{"compound": "CdTiO3 (cadmium titanate)", "space_group": "I4/mcm, No. 140", "method": "HSE06+BSE", "index of refraction n at a wavelength of 589 nm accounting for electron-hole attraction": 2.668}
{"compound": "zinc-blende Si0.5Ge0.5", "system": "ε_[001] = +2%, uniaxial", "method": "LDA", "directionally averaged hole effective mass (harmonic mean) [m_e]": 0.144, "strain energy per atom [meV per atom]": 2.941, "axial stress under uniaxial loading (tensile positive) [GPa]": 2.309}
{"compound": "Cl", "space_group": "P21/c", "method": "GW (G₀W₀@HSE06)", "theoretical E_g^dir [eV]": 5.410}
{"compound": "C9H7P3", "space_group": "P-1, No. 2", "method": "PBE0", "theoretical E_g^dir [eV]": 2.351}
{"compound": "face-centered tetragonal indium", "system": "ε_[001] = +3%, uniaxial", "expt.": "unstrained In (I4/mmm): volume = 26.02 Å³/atom (diffraction)", "method": "TM", "volume [Å³ per atom]": 25.2}
{"compound": "CH4N2S", "space_group": "Pmc21", "method": "PET-OMat-S+D3(BJ) (machine-learned potential)", "volume [Å³ per atom]": 10.5}
{"compound": "Cs2SiS3", "space_group": "C2/m, No. 12", "system": "+3% strain along [100], no Poisson relaxation", "method": "GGA-PBEsol", "directionally averaged hole effective mass (harmonic mean) [m_e]": 1.960, "strain energy per atom [meV per atom]": 2.285, "axial stress under uniaxial loading (tensile positive) [GPa]": 0.776}
{"compound": "Ru6Sc2B", "space_group": "Fm-3m, No. 225", "method": "PET-MAD-S 1.6 (machine-learned potential)", "remark": "without LO-TO splitting", "top zone-centre optical mode [cm⁻¹]": 607}
{"compound": "Cu2NbVO6", "space_group": "R3", "method": "GGA-PBEsol", "theoretical E_g^dir [eV]": 0.797}
{"compound": "Pt5Mo3", "space_group": "P4/mmm, No. 123", "method": "GGA-PBEsol", "density of states N(E) averaged over approximately E_F ± 0.2 eV [states/eV per atom]": 0.723, "G_VRH [GPa]": 138.3, "Hill-averaged Young's modulus [GPa]": 358.0, "c11 [GPa]": 550.3, "c12 [GPa]": 109.3, "c13 [GPa]": 206.6}
{"compound": "C15 ScIr2", "space_group": "Fd-3m", "system": "on the lattice of UIr2", "expt.": "unstrained ScIr2 (Fd-3m): band gap = 0 eV (a metal, no gap)", "method": "HSE", "theoretical band-gap energy [eV]": 0.00}
{"compound": "Al3Ga3Sb2PAs3", "space_group": "Cm, No. 8", "system": "ε_[100] = +3%, uniaxial", "method": "optB88-vdW", "directionally averaged hole effective mass (harmonic mean) [m_e]": 0.149}
{"compound": "RbIBr2 (rubidium dibromoiodide)", "space_group": "R-3m, No. 166", "system": "at the lattice parameters of KIBr2", "method": "SCAN", "theoretical band-gap energy [eV]": 2.20}
{"compound": "L21 GaMnNi2", "expt.": "ordered moment = 3.84 μB (L2_1 austenite, for Mn, neutron diffraction)", "method": "WC", "density of states N(E) averaged over approximately E_F ± 0.2 eV [states/eV per atom]": 0.684, "Fermi-surface average of v_F [10⁵ m/s]": 4.122, "spin polarization around the Fermi energy [%]": -30.77, "maximum site-projected spin moment [μ_B]": 3.190}
{"compound": "Ga3In2P4Sb", "space_group": "Cm, No. 8", "system": "ε_[010] = -2.4%, uniaxial", "method": "r²SCAN", "first-shell P bond distance (max.) [Å]": 2.562, "average transverse strain [%]": 0.572}
{"compound": "YCd2SrTe4", "space_group": "Imma, No. 74", "system": "Imma atomic arrangement with 46% mixed pairs", "method": "GGA-PBEsol", "formation energy [eV atom⁻¹]": -0.86}
{"compound": "Ca4Cd2As2BiSb", "space_group": "Cm, No. 8", "method": "PET-OMAD-S+D3(BJ) (machine-learned potential)", "volume [Å³ per atom]": 25.6}
{"compound": "Ru3Ge", "space_group": "Fm-3m, No. 225", "method": "RPA@PBEsol", "remark": "doubtful: it includes the strain energy of another functional's geometry", "formation energy [eV atom⁻¹]": 0.15}
{"compound": "Ni4ZrHfSi4", "space_group": "Cmmm, No. 65", "method": "GGA-PBEsol", "formation energy [eV atom⁻¹]": -0.87}
{"compound": "HfSrTeO6", "space_group": "P312, No. 149", "method": "SevenNet-l3i5 (machine-learned potential)", "formation energy [eV atom⁻¹]": -2.40}
{"compound": "CdAu2SiSeTe3", "space_group": "P1, No. 1", "method": "r²SCAN", "volume [Å³ per atom]": 31.0}
{"compound": "AlNi5Mn", "space_group": "P4/mmm, No. 123", "method": "PBEsol+SOC", "remark": "not the ground state", "density of states N(E) averaged over approximately E_F ± 0.4 eV [states/eV per atom]": 1.049, "maximum site-projected spin moment [μ_B]": 2.689, "largest magnitude of the atomic orbital moment μ_L [μ_B]": 0.027}
{"compound": "Ba4YBiO8", "space_group": "Cmmm", "system": "on the lattice of Ba4YSbO8", "method": "MVS", "theoretical E_g^dir [eV]": 3.291}
{"compound": "Ni3CoHf4Si4", "space_group": "Pmm2, No. 25", "system": "at the lattice parameters of V4CoNi3Si4", "method": "r²SCAN+rVV10", "density of states N(E) averaged over approximately E_F ± 0.4 eV [states/eV per atom]": 0.412}
{"compound": "Mg7Se5Te2", "space_group": "R3m, No. 160", "system": "ε_[11-20] = -1%, uniaxial", "method": "mBEEF", "theoretical E_g^dir [eV]": 2.543}
{"compound": "Mo5VGe2", "space_group": "P-4m2, No. 115", "method": "r²SCAN", "volume [Å³ per atom]": 14.8}
{"compound": "Sc4PSe3", "space_group": "I4/mmm, No. 139", "system": "at the lattice parameters of Sc4AsSe3", "method": "HSE12s+SOC", "theoretical band-gap energy [eV]": 0.00}
{"compound": "MgPd2Pt", "space_group": "P4/mmm, No. 123", "method": "PET-MAD-S 1.6 (machine-learned potential)", "G_VRH [GPa]": 48.72, "Hill-averaged Young's modulus [GPa]": 130.7, "highest Γ-point phonon frequency of the simulation cell [cm⁻¹]": 267.4, "Hill-averaged Poisson ratio": 0.342, "longitudinal sound speed in the polycrystalline material [km/s]": 4.138, "transverse acoustic velocity v_T in polycrystalline form [km/s]": 2.030}
{"compound": "Pt3SnS3Se5", "space_group": "Pm, No. 6", "system": "-1% equibiaxial strain in (001)", "method": "r²SCAN+D3(BJ)", "strain energy per atom [meV per atom]": 2.348, "direction-averaged in-plane stress σ_ip (positive for tension) [GPa]": -1.733}
{"compound": "Ru4CoAu4", "space_group": "I4/mmm", "system": "-3.6% biaxial strain in the (100) plane, other dimensions held", "method": "HSE", "theoretical band-gap energy [eV]": 0.00}
{"compound": "Pb4Ca2Se3S3", "space_group": "P2/m, No. 10", "method": "HSE", "theoretical band-gap energy [eV]": 1.53}
{"compound": "C2I4O2Pt2", "space_group": "C2/c", "system": "at 1 GPa", "method": "r²SCAN+D3(BJ)", "remark": "doubtful", "directionally averaged hole effective mass (harmonic mean) [m_e]": 1.875}